Calculated properties

| Crystal | Space group | System | Functional | Remark | Result | experiment |
|---|---|---|---|---|---|---|
| Ga2AlAs3 | P3m1 | - | r²SCAN | - | density 4.750 g/cm³; mean distance to the nearest neighbour 2.453 Å; lattice constant a 4.011 Å; lattice constant c 9.817 Å; mean distance from the As site to its 4 nearest neighbours 2.455 Å | - |
| Cs2TlTaSe4 | I-42m | - | LDA | - | formation energy -0.93 eV/atom | - |
| tetradymite-type Sb2SeTe2 | R-3m | applied [1-100]–[0001] shear of +4.5% | r²SCAN+D3(BJ) | - | energy relative to the unstrained cell 2.675 meV/atom; shear stress 0.527 GPa | - |
| Cs5CuO2Te | P4/mmm | - | r²SCAN+D3(BJ)-ATM | - | formation energy -1.22 eV/atom | - |
| RhPt2Cu | Pmmm | - | LDA | - | density of states within about 0.2 eV of the Fermi level 1.282 states/eV per atom; mean Fermi velocity 2.652 10⁵ m/s | - |
| K2LiIrCl6 | I4/m | - | HSE12s | doubtful | electron effective mass 1.07 m_e | - |
| scheelite yttrium niobate | - | (001) biaxial strain, ε = +1.6% | HSE | - | calculated smallest direct gap 5.542 eV | YNbO4 (C2/c): optical gap 4.4 eV (at an unstated temperature, from Tauc plots of transmittance, on a single crystal) |
| Sr3STe2 | P-3m1 | - | LDA | - | hole mass (harmonic mean over directions) 0.363 m_e; shear modulus (Hill average) 27.08 GPa; Young's modulus (Hill average) 67.53 GPa; elastic constant C11 77.47 GPa; elastic constant C12 23.60 GPa | - |
| CdTe (cadmium telluride) | - | uniaxial [111] strain of +1%, laterally clamped | rMS-RPBEl | - | calculated smallest direct gap 0.809 eV | unstrained CdTe (F-43m): band gap 1.45 eV (298 K) |
| B4P2AsSb | P-4m2 | - | GFN1-xTB (tight binding) | - | elastic constant C44 130.8 GPa; Poisson's ratio (Hill average) 0.192; Vickers hardness (empirical estimate) 17.27 GPa; longitudinal speed of sound in a polycrystal 7.989 km/s; transverse speed of sound in a polycrystal 4.932 km/s; elastic Debye temperature 683.2 K | - |
| AgIn5S8 | P-42m | - | PET-MAD-S 1.6 (machine-learned potential) | - | volume 25.8 Å³/atom | - |
| NiCuTe | F-43m | -1% biaxial strain in the (001) plane | HISS+SOC | without LO-TO splitting | highest zone-center phonon 228 cm-1 | - |
| CdAg2TiS4 | I-4 | constrained to the MgAg2TiS4 lattice | RS-DDH+SOC | - | calculated smallest direct gap 2.497 eV | - |
| CuPd3 | I4/mmm | - | PET-OMat-S (machine-learned potential) | - | volume 14.5 Å³/atom | - |
| La2CuAu | Amm2 | - | r²SCAN | doubtful | electron-phonon coupling constant λ 0.423 | - |
| La3Zn2Si | P4/mmm | - | HSE03 | - | density of states within about 0.2 eV of the Fermi level 0.935 states/eV per atom | - |